Calculated properties

- Ge7 Si4 Sn1 (P1): HISS+SOC volume 22.4 Å³ per atom
- Au3 Ca2 (P-3m1): HSE lowest optical phonon at the zone centre (negative if imaginary) 29.97 cm⁻¹
- Al2 Ti3 W1 (P-3m1): EAM (force field) lowest optical phonon at the zone centre (negative if imaginary) 108.3 cm⁻¹
- Lu2AlInO6 (P21/c): r²SCAN+rVV10 volume 11.1 Å³ per atom
- Ga4 Hf1 Pt2 Zr1 (Amm2), under an applied pressure of 12 GPa: DFT-LDA density of states within about 0.2 eV of the Fermi level 0.353 states/eV per atom
- C1 Mo1 (Cmcm), in the MoB lattice: r²SCAN-L density of states within about 0.2 eV of the Fermi level 0.485 states/eV per atom, mean Fermi velocity 5.201 10⁵ m/s
- Cd1 O2 Sr1 (R-3m): r²SCAN electron effective mass 0.29 electron masses
- Au1 Ba2 Zn1 (P3m1): r²SCAN phonon-limited resistivity at 300 K 114.4 μΩ cm
- Hf1 S4 Sn1 (I-4): r²SCAN volume 29.4 Å³ per atom
- Al1 In1 Sb4 Sc2 (R3m): r²SCAN hole mass (harmonic mean over directions) 0.245 m_e
- ZrNbTi2N4 (Pmm2): SCAN density of states within about 0.2 eV of the Fermi level 0.441 states/eV per atom
- Be1 S4 Zn3 (Amm2): SevenNet-0 (machine-learned potential) formation energy -0.85 eV per atom
- O6 S1 Si1 Sr1 (P312): GGA-PBEsol volume 11.0 Å³ per atom
- ScInPbCl6 (P312): GGA-PBEsol electron effective mass 3.20 electron masses
- C4 Hf1 Nb1 Ti2 (Cmmm): HSE calculated band gap 0.00 eV
- LuWO4 (Cmmm): GGA-PBEsol elastic Debye temperature 409.2 K
- Au8 Hf1 Sc1 Zn2 (P-1): r²SCAN+D3(BJ)+SOC (remark: doubtful: it includes the strain energy of another functional's geometry) formation energy -0.47 eV per atom
- Cd1 Te1, under an applied pressure of 1 GPa: DFT-LDA volume 31.9 Å³ per atom; vs measured: Cd1 Te1 (F-43m) at ambient pressure: volume = 34.01 Å³/atom (diffraction)
- Pb7 S8 Sn1 (P4/mmm): r²SCAN0 (remark: doubtful: the k-mesh, or the interpolation on it, may be too coarse) calculated band gap 1.20 eV
- F6 Na1 Nb1 (Fm-3m), in the InNbF6 lattice: N12 (remark: without LO-TO splitting) highest zone-center phonon 636 cm⁻¹
- O7 Si2 Sr1 Ti1 (Cmcm): MS1 volume 12.7 Å³ per atom
- Cu2MgSnSSe3 (Cm), on the lattice of Cu2CdSnSSe3: GGA-PBEsol (remark: without LO-TO splitting) highest zone-center phonon 319 cm⁻¹
- zinc-blende MgSe (F-43m), under an applied pressure of 0.5 GPa: GGA-PBEsol shear modulus (Hill average) 14.80 GPa, Young's modulus (Hill average) 40.44 GPa, elastic constant C11 60.90 GPa, elastic constant C12 44.79 GPa, elastic constant C44 22.23 GPa
- C6 Mo1 Ti3 Zr2 (P4/mmm): GGA-PBEsol density of states within about 0.4 eV of the Fermi level 0.329 states/eV per atom, shear modulus (Hill average) 182.4 GPa, Young's modulus (Hill average) 444.4 GPa, elastic constant C11 488.3 GPa, elastic constant C12 180.7 GPa, elastic constant C13 116.2 GPa